Calculated properties

ErTiSi (space group P4/nmm), (110) plane strained biaxially by +2.4%
functional: HSEsol
degree of spin polarisation around EF: 48.88 %
largest single-site spin moment (m_max): 3.114 μ_B
experimental value: unstrained ErTiSi (P4/nmm): ordered moment 8.4 μB (for Er, 2 K, neutron powder diffraction)